CrTiC2 in #166 | PBE (remark: doubtful) | cell volume per atom 9.2 Å³ per atom
Ni3Nb4P8 in #115 | PBE | density ρ 6.253 g/cm^3 | nearest-neighbor distance averaged over all atoms 2.397 angstrom | unit cell dimension a 3.498 angstrom | length of lattice vector c 17.26 angstrom | Nb-site bond distance averaged over the first neighbor shell 2.728 angstrom
perovskite ZnKF3 | r²SCAN | calculated minimum direct energy gap 6.559 eV
Ba2H3NO6 in #189, uniaxial strain ε = +2% along [0001] | PET-MAD-S 1.6 (machine-learned potential) | cell volume per atom 13.4 Å³ per atom; vs experiment: unstrained Ba2H3NO6 (P-62m): volume = 13.09 Å³/atom (150 K, diffraction)
Al3Sc2Y2N7 in #166 | PET-MAD-S 1.6 (machine-learned potential) | elastic tensor component C44 139.5 GPa | polycrystalline Poisson's ratio ν (Hill average) 0.226 | vL (polycrystal) 8.759 km/s | polycrystalline shear wave velocity 5.211 km/s | Debye temperature from elastic constants 774.5 K
GaB3N3As in #25 | revPBE+D3(BJ) | calculated minimum direct energy gap 1.121 eV
GeSn2N4 in #122, at 8 GPa | r2SCAN+rVV10 (remark: without LO-TO splitting) | maximum zone-center phonon frequency (no LO-TO splitting) 798 cm^-1
InAl3O6 in R-3 | PBEsol | formation energy -2.70 eV per atom
Ta2O5 in Cmmm, -1.5% biaxial strain in the (010) plane | PBEsol | calculated minimum direct energy gap 2.838 eV; vs experiment: unstrained Ta2O5 (Amm2): band gap = 4.0 eV (powder, diffuse reflectance)
γ'-MoC in #194 | PBEsol | density ρ 8.766 g/cm^3 | nearest-neighbor distance averaged over all atoms 2.180 angstrom | unit cell dimension a 2.890 angstrom | length of lattice vector c 11.31 angstrom | mean distance between the carbon site and the 6 closest atoms 2.187 angstrom; vs experiment: a = 2.932, c = 10.97 Å (γ', TiAs type, 298 K); MoC (hexagonal): density = 9.06 g/cm³
CrTiSb2 in #164 | PBEsol | cell volume per atom 20.3 Å³ per atom
IrPd3La2Si4 in #99 | PBE | density ρ 8.129 g/cm^3 | nearest-neighbor distance averaged over all atoms 2.617 angstrom | unit cell dimension a 4.313 angstrom | length of lattice vector c 9.902 angstrom | Si-site bond distance averaged over the first neighbor shell 2.488 angstrom
MnNa2Si2O6 in #43 | PBE+U | formation energy -2.75 eV per atom
ZrHfO4 in #166, at 6 GPa | AM05 | effective mass of electrons 0.80 m₀
Re2AuCuO8 in #82 | LDA | effective mass of electrons 0.99 m₀
AlScO3 in #155 | PBE (remark: doubtful) | hole conductivity effective mass (directional harmonic mean) 1.808 m₀
Ti2SrBaO6 in #123, biaxially strained by -3% in the (110) plane | GLLB-SC | calculated band gap 3.69 eV; vs experiment: Ba0.5Sr0.5TiO3 (alloy, Pm-3m): optical gap = 3.05 eV (film, spin-coated at 5500 rpm on Si, annealed at 850 C, Tauc plot from reflectance)
AgCo in #65 | LDA | N(E) within ~0.2 eV of EF 1.339 states/eV per atom | average Fermi velocity 2.828 10⁵ m/s | spin polarization around the Fermi energy -77.29 % | maximum site-projected spin moment 1.756 Bohr magnetons
Zr3BaO6 in #123 | PBEsol | formation energy -2.81 eV per atom
layered TiLiO2 in #166 | rev-vdW-DF2 | cell volume per atom 9.1 Å³ per atom
B2 PtAl in Pm-3m, -0.75% biaxial strain in the (001) plane | PBE | cell volume per atom 14.7 Å³ per atom
Mg4SnSiO8 in P3m1 | LDA | cell volume per atom 11.0 Å³ per atom
NiAs-type AlAs in #194 | LAK | cell volume per atom 18.3 Å³ per atom; vs experiment: AlAs (F-43m): volume = 22.67 Å³/atom (diffraction)
ZrO2 in P42/nmc, +2% biaxial strain in the (110) plane | rigid-ion Morse (force field) (remark: doubtful) | elastic strain energy 19.66 meV atom⁻¹ | mean in-plane stress (negative in compression) 13.80 GPa
ZrHfSiGeO8 in #119 | PBE | effective mass of electrons 1.60 m₀
WRuSi in F-43m | PBE (remark: doubtful) | N(E) within ~0.2 eV of EF 0.078 states/eV per atom
MgNaKF4 in #107, -3.6% biaxial (001) strain at constant perpendicular cell length | PBE+rVV10L (remark: doubtful) | hole conductivity effective mass (directional harmonic mean) 3.760 m₀
Mo3WN4 in #156, ordered, space group P3m1, 6% unlike pairs | LDA | N(E) within ~0.4 eV of EF 0.388 states/eV per atom | energy difference ΔE with respect to the P-3m1 ordered configuration -16.29 meV atom⁻¹
GaIn3N4 in #156, biaxially strained by -1% in the (0001) plane | PBE | ε⊥ (normal to the (0001) plane) 0.639 %
Zn4S3Se in #156, biaxially strained by +1% in the (11-20) plane | HSE06@PBE | calculated minimum direct energy gap 2.587 eV
BAl4As3Sb2 in #160 | PET-OMat-S (machine-learned potential) | cell volume per atom 24.3 Å³ per atom
AlInPAs in #25 | PBEsol | hole conductivity effective mass (directional harmonic mean) 0.185 m₀